Calculated properties

Task: estimate the DFT-PBEsol result for the (010) surface of PtSbSe [Pmn21] (15.5 Å film).
Answer: density of states within about 0.2 eV of the Fermi energy 0.476 states/eV per atom

Task: estimate the HSE12 result for a (1 0 1)-oriented surface of Pt₂Ag₃ intermetallic [I4/mmm, no. 139] (8.3 Å film).
Answer: density of states within about 0.2 eV of the Fermi energy 0.255 states/eV per atom

Q: What does MVS give for TiTaNi₂Si₂ (titanium tantalum nickel silicide) [Amm2, no. 38]?
A: The density of states within about 0.2 eV of the Fermi energy is 0.563 states/eV per atom.

Experiment gives UBi2 (P4/nmm) an ordered moment of 2.1 μB (for U).
Task: estimate the DFT (LDA) result for UBi₂ intermetallic [P4/nmm, no. 129] (remark: not the ground state).
Answer: density of states within about 0.2 eV of the Fermi energy 3.325 states/eV per atom, degree of spin polarisation around EF 85.94 % and max. atomic spin moment ms 1.904 Bohr magnetons

Task: estimate the DFT (LDA) result for the (100) surface of AuSnSb2 [Cmmm] (11.8 Å film).
Answer: density of states within about 0.2 eV of the Fermi energy 0.515 states/eV per atom

Q: What does DFT-r2SCAN give for a (0 0 1)-oriented surface of Ca₈PtIn₂ intermetallic [C2/m, no. 12] (6.7 Å film)?
A: The density of states within about 0.2 eV of the Fermi energy is 1.069 states/eV per atom.

Task: estimate the DFT-HSE06 result for the (10-10) surface of Ti6CuTe2 [P-62m] (6.1 Å film).
Answer: density of states within about 0.2 eV of the Fermi energy 0.830 states/eV per atom

Q: What does rMS-RPBEl give for a (11-20)-oriented surface of Y₂PtTe (yttrium platinum telluride) [R-3m, no. 166] (8.2 Å film)?
A: The density of states within about 0.2 eV of the Fermi energy is 0.514 states/eV per atom.

Q: What does DFT-PBEsol give for a (0 1 0)-oriented surface of Mg₂ZrIr₃ intermetallic [Cmmm, no. 65] (13.4 Å film)?
A: The density of states within about 0.2 eV of the Fermi energy is 0.538 states/eV per atom.

Q: What does DFT (LDA) give for a (1 0 0)-oriented surface of Pd₄CuSn intermetallic [C2/m, no. 12] (9.0 Å film) (remark: doubtful)?
A: The density of states within about 0.2 eV of the Fermi energy is 0.391 states/eV per atom.

Q: What does DFT-r2SCAN give for a (100) slab of ZrMo₄ intermetallic (about 7 Å thick ({210} on the underlying cubic axes))?
A: The density of states within about 0.2 eV of the Fermi energy is 0.841 states/eV per atom.

Task: estimate the DFT-PBEsol result for a (001) film of YZn3 (about 10 Å thick, with Li for the outermost Zn).
Answer: density of states within about 0.2 eV of the Fermi energy 0.614 states/eV per atom

Task: estimate the mBEEF result for a 2D form of TaSe₃ (tantalum selenide) [P2₁/m, no. 11] (1 layer).
Answer: density of states within about 0.2 eV of the Fermi energy 0.119 states/eV per atom

Task: estimate the HSE03 result for a (0 1 0)-oriented surface of TaIr₅ intermetallic [Cmmm, no. 65] (17.4 Å film).
Answer: density of states within about 0.2 eV of the Fermi energy 0.652 states/eV per atom

Task: estimate the DFT-PBEsol result for rock-salt AgF.
Answer: density of states within about 0.2 eV of the Fermi energy 0.641 states/eV per atom and ⟨vF⟩ 1.868 10⁵ m/s

Task: estimate the DFT-PBEsol result for a (10-11)-oriented surface of Ru₂Co₅ intermetallic [R-3m, no. 166] (11.0 Å film).
Answer: density of states within about 0.2 eV of the Fermi energy 1.272 states/eV per atom, degree of spin polarisation around EF -43.33 % and max. atomic spin moment ms 1.866 Bohr magnetons

Task: estimate the r²SCAN+SOC result for a (1 0 0)-oriented surface of PrMnSi (praseodymium manganese silicide) [P4/nmm, no. 129] (3.9 Å film).
Answer: density of states within about 0.2 eV of the Fermi energy 1.167 states/eV per atom, max. atomic spin moment ms 3.283 Bohr magnetons and maximum absolute local orbital moment 0.440 Bohr magnetons

Task: estimate the DFT-PBEsol result for a (1 0 0)-oriented surface of ScRhSi₃ (scandium rhodium silicide) [Cmmm, no. 65] (3.9 Å film).
Answer: density of states within about 0.2 eV of the Fermi energy 0.617 states/eV per atom

Task: estimate the HSEsol result for a (10-10) slab of CaMgAu₂ intermetallic (about 9 Å thick (on the ordered crystal's own axes), with Cu for the outermost Au).
Answer: density of states within about 0.2 eV of the Fermi energy 0.365 states/eV per atom

Task: estimate the DFT-HSE06 result for a (1 1 1)-oriented surface of Mn₂Rh₆B (manganese rhodium boride) [Fm-3m, no. 225] (17.9 Å film).
Answer: density of states within about 0.2 eV of the Fermi energy 0.470 states/eV per atom, degree of spin polarisation around EF -1.57 % and max. atomic spin moment ms 4.544 Bohr magnetons

Q: What does DFT-PBEsol give for a (10-10)-oriented surface of La₃Rh₂In₃ intermetallic [P-62m, no. 189] (13.2 Å film)?
A: The density of states within about 0.2 eV of the Fermi energy is 0.678 states/eV per atom.

Q: What does r²SCAN-L give for FeIr₅In₄ intermetallic [P4/mmm, no. 123]?
A: The density of states within about 0.2 eV of the Fermi energy is 0.398 states/eV per atom, the degree of spin polarisation around EF is -14.80 % and the max. atomic spin moment ms is 3.104 Bohr magnetons.

Q: What does DFT (LDA) give for a (0 0 1)-oriented surface of Ir₂NiO₆ (iridium nickel oxide) [P4₂/mnm, no. 136] (13.9 Å film)?
A: The density of states within about 0.2 eV of the Fermi energy is 0.734 states/eV per atom, the degree of spin polarisation around EF is -5.32 % and the max. atomic spin moment ms is 1.105 Bohr magnetons.

Task: estimate the DFT-r2SCAN result for the (010) surface of TiNi5 [Cmmm] (21.1 Å film).
Answer: density of states within about 0.2 eV of the Fermi energy 1.029 states/eV per atom